When SrGaGeH (P3m1) is calculated with PET-OMat-S+D3(BJ) (machine-learned potential), the V/N is 19 Å³ per atom.
When ordered Cd0.8Hg0.2Te (No. 44) is calculated with LDA, the minimum optical phonon frequency ω_min at the Γ point (imaginary modes negative) is 21.46 cm-1.
We ran PET-OMat-S (machine-learned potential) on CsKAgGaCl6 (P42/mmc) and found that its K_0 is 22 GPa.
When MnFeNi2 (No. 47) is calculated with PBEsol (remark: not the ground state), the net magnetic moment μ is 1.2 Bohr magnetons per atom.
When ReCu (P4/mmm) is calculated with revPBE, the DOS within ~0.2 eV of E_F is 0.616 states/eV per atom and the Fermi-surface average of v_F is 5.362 10⁵ m/s.
We ran SevenNet-l3i5 (machine-learned potential) on Mn3Co2Ni (No. 123) and found that its V/N is 12 Å³ per atom.
When beryllium chloride (No. 164) is calculated with rev-vdW-DF2, the K_0 is 35 GPa.
We ran GLLB-SC on GaB3N2As2 (No. 25) (at a pressure of 4 GPa) and found that its theoretical VBM–CBM gap is 0.7 eV.
We ran PBEsol on HfTiO4 (P21/c) (+2% uniaxial strain along [100], other dimensions held) (remark: without LO-TO splitting) and found that its ω_max(Γ) is 771 cm-1.
We ran r2SCAN on PrN (Fm-3m) and found that its net magnetic moment μ is 1.0 Bohr magnetons per atom.
We ran PET-OMat-S (machine-learned potential) on ordered Sc0.4In0.2Al0.4N (No. 12) and found that its G_Hill is 120.8 GPa, its polycrystalline Young's modulus (Hill) is 302.6 GPa, its max. Γ phonon freq. (computed cell) is 688.0 cm-1, its relative energy vs. the Imm2 ordering with 37% heteroatomic pairs is 0.228 meV atom⁻¹, its ν_H is 0.252 and its polycrystalline longitudinal sound velocity is 8.420 km/s.
When IrCo3Si4 (No. 146) (ε_[0001] = +2%, uniaxial) is calculated with PBE, the minimum optical phonon frequency ω_min at the Γ point (imaginary modes negative) is 126.8 cm-1.
We ran PET-MAD-S 1.6 (machine-learned potential) on YRuB (No. 189) (remark: without LO-TO splitting) and found that its ω_max(Γ) is 456 cm-1.
We ran PET-MAD-S 1.6 (machine-learned potential) on GaAlAsSb (Pmm2) and found that its V/N is 26 Å³ per atom.
We ran PBEsol on spinel cadmium indate (No. 227) and found that its V/N is 14 Å³ per atom. Experimentally, it has a volume of 13.75 Å³/atom (diffraction).
We ran PBEsol on HfGeTi2O8 (P2) and found that its V/N is 12 Å³ per atom.
We ran HSE06 on ordered Al0.25In0.75As (No. 215) (+1.5% [110]/[001] shear strain) (remark: doubtful: the step to a band edge, which was taken from another method's bands, may not hold here) and found that its theoretical VBM–CBM gap is 0.8 eV.
When Ni2Al5 (No. 139) is calculated with MACE-MPA-0 (machine-learned potential), the V/N is 14 Å³ per atom.
We ran PBEsol on germanium nitride (No. 159) and found that its minimum optical phonon frequency ω_min at the Γ point (imaginary modes negative) is 111.3 cm-1, its average ε_∞ is 5.193, its long-wavelength index of refraction (isotropic average) is 2.279 and its refractive index difference n_e − n_o is -0.011. As measured, Ge3N4 (Fd-3m) has a refractive index of 2.4 (Brillouin scattering combined with laser ultrasonics).
We ran HSE06@PBE on 14H-SiC (P3m1) and found that its theoretical direct gap E_g,dir is 3.955 eV. In experiments on SiC (cubic, F-43m), the smallest direct gap is 6.0 eV (300 K).
We ran r2SCAN on ScGaGeSiO7 (P1) (-3% biaxial strain in the (001) plane, other dimensions held) and found that its theoretical VBM–CBM gap is 5.0 eV.
When wurtzite indium phosphide (No. 186) (at a pressure of 3 GPa) is calculated with r2SCAN, the V/N is 25 Å³ per atom. When InP (F-43m) at ambient pressure is measured, the volume is 25.03 Å³/atom (diffraction).
When Hf2ZrNbSe8 (No. 115) is calculated with MACE-MPA-0 (machine-learned potential), the V/N is 23 Å³ per atom.
When Hf3Ge2SiN8 (No. 6) is calculated with mBJ (remark: doubtful), the hole conductivity effective mass (directional harmonic mean) is 1.764 mₑ.